crystal	space group	system	functional	remark	result	expt.
Sr3GaN3	#176	-	HSE06 under pressure (with r²SCAN's cells and pressures)	-	least direct HSE06 gap's slope with the logarithm of the volume -1.67 eV	-
Ra4Ta4O11(113) surface	#123	-	r²SCAN	perhaps lowered by a distortion	surface energy 1.19 J/m²	-
Sc4TaN5	Immm	-	r²SCAN	-	net moment 0.00 μB per atom	-
RbNaPbO3(20-1) surface	#15	-	r²SCAN+rVV10	-	surface energy 0.68 J/m²	-
HfNi2Al5(114) surface	#139	without spin polarization	r²SCAN	-	surface energy 1.74 J/m²	-
4H-ZnS	P63mc	-	HSE06	-	calculated band gap 3.41 eV	band gap 3.85 eV (4H)
Sc3Ir2	#140	-	r²SCAN	-	net moment 0.00 μB per atom	-
Sr5Nb4O15	#165	-	r²SCAN	-	shear modulus 66.6 GPa; Young's modulus 171 GPa	-
CaTh4Pd15	#123	-	r²SCAN	-	shear modulus 58 GPa; Young's modulus 153 GPa	-
InGeSe	R-3m	-	QSGW	-	least direct gap by QSGW 1.16 eV	-
Rb3AlO3	#12	-	HSE06	-	calculated least direct gap 4.29 eV	-
chalcopyrite NaPN2	I-42d	-	HSE06, without spin-orbit coupling	-	calculated band gap in the cell 6.17 eV	-
ScIr2O6	#162	-	PBEsol+DMFT at 600 K	-	magnetic ions' share of the states at the poorer edge of the gap by DMFT, taken as 0 if there is no gap or a wide band sets it 0.00 %	-
kusachiite (Bi2CuO4)	-	-	HSE06	-	volume 15.3 Å³ per atom	volume 14.96 Å³/atom (30 K, diffraction)
In3VO6	#206	-	HSE06	-	energy of formation -1.89 eV per atom	-
BaPt2As2	#139	-	r²SCAN	-	shear modulus 41 GPa; Young's modulus 109 GPa	-
Hg2BeTe3	#36	-	HSE06, with r²SCAN's spin-orbit correction	-	calculated band gap in the cell 0.98 eV	-
TaNbO4	C2/m	-	r²SCAN	-	density 8.07 g/cm³; energy above competing phases 13 meV/atom; cohesive energy 7.16 eV/atom	-
Cu3SiO4	Cmme	transition: Néel	HSE06 fit to orders, Monte Carlo	-	Néel temperature by the fit to orders in HSE06 28 K	-
ordered RhIn0.75Al0.25	#123	-	r²SCAN	-	calculated band gap 0.00 eV	-
Fe2O(SO4)2	C2/m	-	r²SCAN+U	-	net moment 0.00 μB per atom	-
MgFe4Al	#216	-	r²SCAN	-	density 5.56 g/cm³; energy above competing phases 192 meV/atom; cohesive energy 3.93 eV/atom; states at Fermi level 0.57 per eV per atom	-
Ca5Al2Bi6(130) surface	#55	-	r²SCAN	-	work function 4.11 eV	-
SrLa2Te4(100) surface	#122	-	r²SCAN	-	surface energy 0.50 J/m²	-